DFT results

Formula & Symmetry & System & Method & Remark & Result & experiment \\
\hline
CdI2-type MgI$_2$ & - & freestanding sheet, 1 layer thick & r2SCAN+D3(BJ) & - & ionization potential 6.73 eV & - \\
monoclinic ordered Sc$_{0.8}$In$_{0.2}$N & C2/m, No. 12 & (100) slab, 18.4 Å thick layer & DFT (PBE) & - & work function 3.03 eV & - \\
cubic WGe & P2$_1$3, No. 198 & P-for-Ge substitution, dopant: P, 12.5% & r2SCAN meta-GGA & - & density of states within about 0.4 eV of the Fermi level 0.544 states/eV per atom & - \\
orthorhombic ScVTe$_{10}$ & Amm2, No. 38 & - & DFT-LDA & - & magnetic moment 0.06 μB/atom & - \\
tetragonal CdTeMoO$_6$ & P$\bar{4}$2$_1$m, No. 113 & freestanding sheet, thickness of 2 layers & r2SCAN+D3(BJ) & - & hole mass (harmonic mean over directions) 3.713 m_e & - \\
ordered Bi$_2$Te$_{1.5}$S$_{1.5}$ & - & freestanding sheet & PBE+D3(BJ) & - & electron effective mass 0.13 m_e & - \\
CrB-type NbB & Cmcm, No. 63 & (001) slab, 9.5 Å thick layer & MACE-MPA-0 (machine-learned potential) & - & surface energy 2.88 J/m2 & - \\
monoclinic ordered Hf$_{0.5}$Zr$_{0.5}$Se$_2$ & P2$_1$/m, No. 11 & (010) slab, 5.9 Å thick layer & HSE06@PBE & - & electron affinity 3.85 eV & - \\
β-Sn3N4 & P63/m & (0001) surface, 8.6 Å film & PBEsol+D3(BJ) & doubtful: the cell's symmetry or starting geometry may have kept it from a lower structure & ionization potential 5.79 eV & Sn3N4 (Fd-3m): ionisation energy 5.9 eV (film) \\
tetragonal HfNi$_2$Si$_2$ & I4/mmm, No. 139 & (100) slab, 3.7 Å thick layer & DFT (PBEsol) & - & mean distance to the nearest neighbour 2.310 Å; distance between the film's outermost nuclei 2.377 Å; shortest distance between two atoms 2.217 Å & - \\
rhombohedral ordered LiAgCl$_{1.5}$Br$_{0.5}$ & R3m, No. 160 & (11$\bar{2}$0) slab, 3.8 Å thick layer & revPBE+D3(BJ) & - & electron affinity 2.94 eV & - \\
trigonal Pb$_2$Sc$_2$Se$_5$ & P$\bar{3}$m1, No. 164 & P-for-Se substitution (next to 3 Sc), 1/20 substitution & DFT-LDA & doubtful: the moment doesn't fit the electron count, so bands are partly filled on this k-mesh & net spin moment of the cell 0.778 μB; largest spin moment on one atom 0.474 μB & - \\
tetragonal Co1 Fe1 Te2 & P$\bar{4}$m2, tetragonal & nanosheet, 2 layers & DFT-LDA & doubtful & cleavage energy 0.50 J/m2 & - \\
rhombohedral CoPd & R$\bar{3}$m, No. 166 & (11$\bar{2}$0) slab, 8.0 Å thick layer & DFT (PBEsol) & - & density of states within about 0.2 eV of the Fermi level 1.260 states/eV per atom; spin polarisation near the Fermi level -77.19 %; largest spin moment on one atom 2.105 μB & - \\
orthorhombic Ni$_2$InBi & Pmn2$_1$, No. 31 & (100) slab, 8.1 Å thick layer & PW91 & doubtful: it includes the strain energy of another functional's geometry & surface energy 0.92 J/m2 & - \\
cubic BaCl$_2$ & Fm$\bar{3}$m, No. 225 & - & HSE06 hybrid DFT & - & calculated widest gap near the Fermi level 6.751 eV; calculated gap between filled and empty levels 6.751 eV & - \\